Computed values

| crystal | symmetry | system | theory | remark | result | observed |
|---|---|---|---|---|---|---|
| orthorhombic GeCu2O4 | Fddd, orthorhombic | +1% isotropic strain within the (110) plane | CHGNet 0.3.0 (machine-learned potential) | - | lowest optical phonon frequency at Γ (imaginary shown as negative) 67.94 cm^-1 | - |
| AgCd2AlSe4 | I-42m | - | N12 | - | elastic tensor component C13 44.73 GPa; elastic tensor component C33 63.48 GPa; elastic tensor component C44 24.91 GPa; VRH Poisson's ratio 0.345; vL (polycrystal) 3.769 km/s; aggregate shear-wave velocity VS 1.832 km/s | - |
| calcite calcium carbonate | - | under an applied pressure of 4 GPa | HSE | - | theoretical Eg (direct) 7.364 eV | - |
| tetragonal SrGa2Te4 | I422, tetragonal | - | r²SCAN+D3(BJ) | - | average volume per atom 32.6 Å³/atom | SrGa2Te4 (Cccm): volume 32.54 Å³/atom (diffraction) |
| orthorhombic Ca3YLu2Ni6 | Cmmm, orthorhombic | - | r²SCAN+rVV10 | - | E_f -0.17 eV atom⁻¹ | - |
| trigonal lithium aluminum disulfide | P-3m1, trigonal | - | GGA-PBEsol | - | average volume per atom 15.6 Å³/atom | - |
| SiGe | P-6m2 | at 1.5 GPa | HSE | - | theoretical Eg 0.94 eV | Si0.5Ge0.5 (alloy, amorphous): optical gap 1.45 eV (film, hydrogenated a-Si,Ge:H, about 50 at.% Ge, glow discharge, Tauc plot) |
| tetragonal TiPtCu2 | P4/mmm, tetragonal | - | HSE | - | lowest optical phonon frequency at Γ (imaginary shown as negative) 102.5 cm^-1 | - |
| tetragonal RuZnGa2 | P4/mmm, tetragonal | - | AM05 | - | E_f -0.10 eV atom⁻¹ | - |
| rhombohedral Y2ZnPd3 | R-3m, rhombohedral | - | r²SCAN | - | average volume per atom 18.6 Å³/atom | - |
| cubic NiCu | Pm-3m, cubic | - | PET-OMat-S (machine-learned potential) | - | average volume per atom 11.2 Å³/atom | - |
| monoclinic InGaPBi | Cc, monoclinic | - | r²SCAN | - | lowest optical phonon frequency at Γ (imaginary shown as negative) 43.47 cm^-1 | - |
| trigonal ordered Ba0.5Sr0.5ZnGe | P-3m1, trigonal | - | GGA-PBEsol | without LO-TO splitting | highest-frequency Γ mode without LO–TO splitting 204 cm^-1 | - |
| TlInBi2S4 | R-3m | 2 + 2 superlattice | r²SCANh | - | average volume per atom 26.8 Å³/atom | - |
| monoclinic Cu2Ag2In | Cm, monoclinic | - | PET-OMAD-S (machine-learned potential) | doubtful: it relaxed to a cell whose proportions differ from the given one's by over 8% | Hill-averaged shear modulus GH 19.79 GPa; Young's modulus (Voigt–Reuss–Hill average) 56.07 GPa; maximum zone-centre phonon frequency ω_max of the modelled cell 178.4 cm^-1; ΔE_mix vs. I4/m Ag4In and I4/m Cu4In 54.80 meV atom⁻¹; VRH Poisson's ratio 0.416; vL (polycrystal) 3.740 km/s | - |
| Sc3ZnAl3Si2 | P-62m | - | HSE | - | DOS within ~0.2 eV of EF 0.372 states/eV per atom | - |